DFT results

Within GFN1-xTB (tight binding), ZrTi3O8 (P-4m2) (-1.2% biaxial strain in the (110) plane) is found to have a strain energy of 1.874 meV atom⁻¹ and an average in-plane normal stress (+ tensile, − compressive) of -2.329 GPa.
monoclinic ordered Mg$_{0.25}$Zn$_{0.75}$O (Cm, No. 8) (+3.6% shear, axes [010] and [100]) was studied in PET-MAD-S 1.6 (machine-learned potential), where its strain energy equals 1.964 meV atom⁻¹ and its τ$_{shear}$ equals 1.490 GPa.
tetragonal Pb$_2$HfTiO$_6$ (P4mm, No. 99) was studied in TPSS (remark: doubtful: it includes the strain energy of another functional's geometry), where its ΔE$_f$ equals -2.51 eV atom⁻¹.
Within MS2, orthorhombic TaNbAsBi (Imm2, No. 44) is found to have a DOS near E$_F$ (about ±0.2 eV) of 0.286 states/eV per atom and a ⟨v$_F$⟩ of 3.955 10⁵ m/s.
monoclinic In$_6$AsSb$_5$ (Pm, No. 6) was studied in PBEsol, where its ΔE$_f$ equals -0.09 eV atom⁻¹.
Within r2SCANh, tetragonal AlTaO$_4$ (P$\bar{4}$m2, No. 115) (at p = 4 GPa) is found to have a calculated E$_g$ of 4.29 eV.
Within PBEsol, orthorhombic Tl$_2$TaNbS$_5$O (Pmmm, No. 47) (remark: doubtful) is found to have an electronic density of states at the Fermi level N(E$_F$) of 0.221 states/eV per atom.
Within LDA, tetragonal BaNiHfO$_4$ (I4mm, No. 107) (remark: doubtful: it includes the strain energy of another functional's geometry) is found to have a ΔE$_f$ of -2.76 eV atom⁻¹.
Within PBE, rhombohedral GaAlO$_3$ (R$\bar{3}$, No. 148) (-0.8% equibiaxial strain in (0001)) is found to have an average volume per atom of 9.3 Å³ per atom.
tetragonal CdCu$_2$ (I4/mmm, No. 139) was studied in PBE, where its ΔE$_f$ equals 0.06 eV atom⁻¹. In experiments on CdCu2 (MgZn2 type (C14), P63/mmc), the formation enthalpy is -6.4 kJ/mol (298 K).
Within PBEsol, tetragonal TlCuSnN$_2$ (P$\bar{4}$m2, No. 115) is found to have a DOS near E$_F$ (about ±0.2 eV) of 0.247 states/eV per atom.
Within MACE-MPA-0 (machine-learned potential), tetragonal GeO$_2$ (Pnnm starting model) is found to have an average volume per atom of 9.7 Å³ per atom. Experimentally, it has a volume of 9.26 Å³/atom (diffraction).
Within PBEsol, orthorhombic Cd$_2$ZnS$_2$Se (Imm2, No. 44) is found to have an average volume per atom of 23.9 Å³ per atom.
YScInN3 (P3m1) was studied in r2SCAN+D3(BJ), where its lowest ω$_{opt}$(Γ) (< 0 if imaginary) equals 109.5 cm^-1, its average high-frequency dielectric constant equals 8.182 and its long-wavelength index of refraction (isotropic average) equals 2.860.
Within PET-OMAD-S (machine-learned potential), dhcp Pd (remark: without LO-TO splitting) is found to have a highest optical phonon frequency at Γ of 229 cm^-1.
Within HSE06, W3CrN4 (C2/m) (at 10 GPa) is found to have a magnetic moment per atom of 0.00 μB/atom.